{"compound": "SnGeS2Te2", "space_group": "Pm", "system": "external pressure of 4.5 GPa", "method": "rVV10", "density of electronic states g(E) within roughly 0.2 eV on either side of the Fermi level [states/eV per atom]": 0.424}
{"compound": "Sr2ZrRuO6", "space_group": "I4/m", "system": "[001] axis strained uniaxially by +0.8%", "method": "DFT (PBEsol)", "density of electronic states g(E) within roughly 0.2 eV on either side of the Fermi level [states/eV per atom]": 0.261, "degree of spin polarisation around E_F [%]": -94.89, "largest local magnetic moment (spin contribution) [μB]": 1.062, "elastic strain energy [meV per atom]": 0.807, "applied uniaxial stress (σ > 0 for tension) [GPa]": 2.436}
{"compound": "TaSi2CGe2", "space_group": "P3m1", "system": "external pressure of 6 GPa", "method": "DFT (PBEsol)", "remark": "doubtful: the cells may differ in a second way, such as a distortion that only some of them made, so their differences needn't come from the stated change", "density of electronic states g(E) within roughly 0.2 eV on either side of the Fermi level [states/eV per atom]": 0.321}
{"compound": "A15 Ta3Ge", "space_group": "Pm-3n", "method": "DFT-LDA", "density of electronic states g(E) within roughly 0.2 eV on either side of the Fermi level [states/eV per atom]": 1.147}
{"compound": "WMoO2S2", "space_group": "P-6m2", "system": "external pressure of 2 GPa", "method": "DFT-LDA", "density of electronic states g(E) within roughly 0.2 eV on either side of the Fermi level [states/eV per atom]": 0.123}
{"compound": "Ge2BiSbSe5", "space_group": "R3m", "method": "rev-vdW-DF2", "density of electronic states g(E) within roughly 0.2 eV on either side of the Fermi level [states/eV per atom]": 0.101}
{"compound": "RuIr", "space_group": "P4/mmm", "system": "+2.25% biaxial strain in the (001) plane", "method": "DFT (PBE)", "density of electronic states g(E) within roughly 0.2 eV on either side of the Fermi level [states/eV per atom]": 1.014, "mean Fermi velocity ⟨v_F⟩ [10⁵ m/s]": 6.385, "elastic strain energy [meV per atom]": 23.21, "mean in-plane stress σ_∥ (positive = tensile) [GPa]": 12.04}
{"compound": "Cu3Au-type Nb3Si", "method": "DFT (PBE)", "density of electronic states g(E) within roughly 0.2 eV on either side of the Fermi level [states/eV per atom]": 1.056}
{"compound": "theta-tantalum nitride", "system": "(0001) biaxial strain, ε_∥ = +3%, ε_⊥ = 0", "method": "r2SCAN meta-GGA", "density of electronic states g(E) within roughly 0.2 eV on either side of the Fermi level [states/eV per atom]": 0.032, "elastic strain energy [meV per atom]": 49.62, "mean in-plane stress σ_∥ (positive = tensile) [GPa]": 23.07}
{"compound": "ordered ZrSi0.5Ge0.5", "space_group": "Pmn21", "system": "-2% (001) biaxial strain", "method": "DFT-LDA", "density of electronic states g(E) within roughly 0.2 eV on either side of the Fermi level [states/eV per atom]": 0.255, "elastic strain energy [meV per atom]": 14.52, "mean in-plane stress σ_∥ (positive = tensile) [GPa]": -6.929}
{"compound": "inverse perovskite La3InN", "method": "optB88-vdW", "density of electronic states g(E) within roughly 0.2 eV on either side of the Fermi level [states/eV per atom]": 0.482}
{"compound": "beryllium", "space_group": "P63/mmc", "method": "DFT (PBEsol)", "density of electronic states g(E) within roughly 0.2 eV on either side of the Fermi level [states/eV per atom]": 0.067}
{"compound": "niobium diarsenide", "space_group": "C2/m", "system": "[010], [100] shear strain component = +3%", "method": "DFT-LDA", "remark": "doubtful", "density of electronic states g(E) within roughly 0.2 eV on either side of the Fermi level [states/eV per atom]": 0.100}
{"compound": "Zr2TaNbN4", "space_group": "Pmm2", "system": "+1% (001) biaxial strain", "method": "DFT (PBEsol)", "density of electronic states g(E) within roughly 0.2 eV on either side of the Fermi level [states/eV per atom]": 0.324, "elastic strain energy [meV per atom]": 4.057, "mean in-plane stress σ_∥ (positive = tensile) [GPa]": 6.118}
{"compound": "Bi2TiAlO6", "space_group": "P4/mmm", "method": "DFT (PBE)", "density of electronic states g(E) within roughly 0.2 eV on either side of the Fermi level [states/eV per atom]": 0.310}
{"compound": "Cs2PbCuBr6", "space_group": "Fm-3m", "method": "DFT (PBEsol)", "remark": "doubtful", "density of electronic states g(E) within roughly 0.2 eV on either side of the Fermi level [states/eV per atom]": 0.208}
{"compound": "WVSeTe3", "space_group": "P3m1", "system": "(0001) biaxial strain, ε_∥ = +2.4%, ε_⊥ = 0", "method": "rev-vdW-DF2", "density of electronic states g(E) within roughly 0.2 eV on either side of the Fermi level [states/eV per atom]": 0.217, "degree of spin polarisation around E_F [%]": -31.30, "largest local magnetic moment (spin contribution) [μB]": 0.916, "elastic strain energy [meV per atom]": 12.21, "mean in-plane stress σ_∥ (positive = tensile) [GPa]": 3.356}
{"compound": "NiCoB2", "space_group": "P21/m", "method": "DFT (PBE)", "density of electronic states g(E) within roughly 0.2 eV on either side of the Fermi level [states/eV per atom]": 0.495}
{"compound": "manganese sulfide", "space_group": "P63/mmc", "method": "DFT-LDA", "remark": "doubtful", "density of electronic states g(E) within roughly 0.2 eV on either side of the Fermi level [states/eV per atom]": 0.198}
{"compound": "beta-cobalt", "method": "r2SCAN meta-GGA", "density of electronic states g(E) within roughly 0.2 eV on either side of the Fermi level [states/eV per atom]": 0.676, "mean Fermi velocity ⟨v_F⟩ [10⁵ m/s]": 5.421, "degree of spin polarisation around E_F [%]": -64.15, "largest local magnetic moment (spin contribution) [μB]": 1.960, "experimental value": "Co (cubic close-packed (fcc), nanocrystalline, Fm-3m): ordered moment = 1.8 μB (film, 21.6 nm, for Co, 300 K, SQUID magnetometry)"}
{"compound": "ordered PbSn0.5Ge0.5", "space_group": "P-4m2", "method": "LAK", "density of electronic states g(E) within roughly 0.2 eV on either side of the Fermi level [states/eV per atom]": 0.207, "mean Fermi velocity ⟨v_F⟩ [10⁵ m/s]": 6.355}
{"compound": "NbMoN2", "space_group": "P-3m1", "system": "+2% (0001) biaxial strain", "method": "DFT (PBEsol)", "density of electronic states g(E) within roughly 0.2 eV on either side of the Fermi level [states/eV per atom]": 0.403, "mean Fermi velocity ⟨v_F⟩ [10⁵ m/s]": 5.759, "elastic strain energy [meV per atom]": 16.46, "mean in-plane stress σ_∥ (positive = tensile) [GPa]": 12.97}
{"compound": "PtPdGe2", "space_group": "Pmn21", "method": "AM05", "density of electronic states g(E) within roughly 0.2 eV on either side of the Fermi level [states/eV per atom]": 0.279}
{"compound": "yttrium nickel borocarbide", "space_group": "I4/mmm", "method": "DFT (PBE)", "density of electronic states g(E) within roughly 0.2 eV on either side of the Fermi level [states/eV per atom]": 0.503}
{"compound": "Ba2PSbS6", "space_group": "Fm-3m", "method": "PW91", "density of electronic states g(E) within roughly 0.2 eV on either side of the Fermi level [states/eV per atom]": 0.452}
{"compound": "CSi7", "space_group": "Amm2", "method": "LAK", "density of electronic states g(E) within roughly 0.2 eV on either side of the Fermi level [states/eV per atom]": 0.031}
{"compound": "InGa2AuSb4", "space_group": "Pmm2", "method": "r2SCAN meta-GGA", "remark": "doubtful", "density of electronic states g(E) within roughly 0.2 eV on either side of the Fermi level [states/eV per atom]": 0.376}
{"compound": "CuO", "space_group": "P42/mmc", "system": "+3% shear strain between [110] and [001]", "method": "DFT (PBE)", "density of electronic states g(E) within roughly 0.2 eV on either side of the Fermi level [states/eV per atom]": 0.562, "mean Fermi velocity ⟨v_F⟩ [10⁵ m/s]": 2.917, "elastic strain energy [meV per atom]": 0.424, "τ_shear [GPa]": 0.411}
{"compound": "Ru2RhNi", "space_group": "P2/m", "system": "fixed Ru2CoNi cell", "method": "WC", "density of electronic states g(E) within roughly 0.2 eV on either side of the Fermi level [states/eV per atom]": 1.682, "mean Fermi velocity ⟨v_F⟩ [10⁵ m/s]": 2.272}
{"compound": "bcc ruthenium", "method": "DFT-LDA", "density of electronic states g(E) within roughly 0.2 eV on either side of the Fermi level [states/eV per atom]": 1.881, "mean Fermi velocity ⟨v_F⟩ [10⁵ m/s]": 3.843}
{"compound": "4H-silver", "system": "[0001], [11-20] shear strain component = +3%", "method": "PBE+D3(BJ)", "remark": "doubtful: the differences between the cells may be largely numerical noise or rounding", "density of electronic states g(E) within roughly 0.2 eV on either side of the Fermi level [states/eV per atom]": 0.275}
{"compound": "palladium", "method": "PBEsol+SOC", "density of electronic states g(E) within roughly 0.2 eV on either side of the Fermi level [states/eV per atom]": 2.171, "mean Fermi velocity ⟨v_F⟩ [10⁵ m/s]": 2.747}